formula, symmetry, case, functional, remark, highest phonon wavenumber at q = 0 (without LO–TO splitting) [1/cm], measured
Al3PAs2, #156, -, DFT-PBEsol, without LO-TO splitting, 427, -
cubic BAs, -, under an applied pressure of 10 GPa, DFT-PBEsol, without LO-TO splitting, 738, "BAs (zinc blende, F-43m) at ambient pressure: highest zone-centre phonon 698 cm⁻¹ (single crystal, 294 K, Raman spectroscopy)"
β-Sn, I41/amd, at 1 GPa, DFT (LDA), without LO-TO splitting, 141, "Sn (β-Sn, I41/amd): highest zone-centre phonon 126.6 cm⁻¹ (Γ5 mode, zero-pressure value of fit to pressure data, Raman spectroscopy)"
Al, #166, -, DFT-PBEsol, without LO-TO splitting, 420, -
RuVN2, #187, -, MACE-MPA-0 (machine-learned potential), without LO-TO splitting, 506, -
3R-ScCuO2, -, -, DFT-PBEsol, without LO-TO splitting, 696, -
K2Te, #225, -, PET-OMAD-S (machine-learned potential), without LO-TO splitting, 108, -
CdO, #225, (111) plane strained biaxially by -0.75%, DFT-PBEsol, without LO-TO splitting, 262, "unstrained CdO (rocksalt, Fm-3m): highest zone-centre phonon 262 cm⁻¹ (infrared measurements)"
ordered In0.75Al0.25Sb, #115, -, DFT-PBEsol, without LO-TO splitting, 302, -
rock-salt CaS, Fm-3m, -, DFT-PBEsol, without LO-TO splitting, 231, "highest zone-centre phonon 229 cm⁻¹ (single crystal, infrared reflection)"
NiAgCu2, #123, -, PET-OMat-S (machine-learned potential), without LO-TO splitting, 232, -
CaF2, #225, -, DFT-PBEsol, without LO-TO splitting, 319, "highest zone-centre phonon 323 cm⁻¹ (fluorite, single crystal, 300 K, Raman spectroscopy)"
rutile ZnF2, -, -, DFT-PBEsol, doubtful; without LO-TO splitting, 506, "highest zone-centre phonon 522 cm⁻¹ (rutile, B2g Raman)"
SrLiP, #194, -, PET-OMAD-S (machine-learned potential), without LO-TO splitting, 411, -
CaGaSnH, P3m1, -, PET-OMAD-S (machine-learned potential), without LO-TO splitting, 1251, -
TaMo2, #164, -, PET-OMat-S (machine-learned potential), without LO-TO splitting, 217, -
NaNO2, Imm2, +1% biaxial strain in the (010) plane, DFT-PBEsol, without LO-TO splitting, 1341, "unstrained NaNO2 (ferroelectric, Imm2): highest zone-centre phonon 1320 cm⁻¹ (298 K, A1 internal mode nu1, only TO modes listed)"
ordered MoAs0.5P0.5, #187, -, DFT-r2SCAN, without LO-TO splitting, 415, -
zinc-blende CdTe, -, (001) plane strained biaxially by +2%, Stillinger-Weber (force field), without LO-TO splitting, 168, unstrained CdTe (F-43m): highest zone-centre phonon 141 cm⁻¹ (Raman scattering)
rock-salt HfC, -, +1.5% [001]/[110] shear strain, DFT-r2SCAN, without LO-TO splitting, 425, -
A15 V3Pt, Pm-3n, -, PET-OMAD-S (machine-learned potential), without LO-TO splitting, 297, -
Pd2CuIn, P3m1, -, DFT-PBEsol, without LO-TO splitting, 235, -
InAl2As2Sb, #119, -, DFT-PBEsol, without LO-TO splitting, 351, -
TaRuNiAl, #99, -, DFT-r2SCAN, without LO-TO splitting, 343, -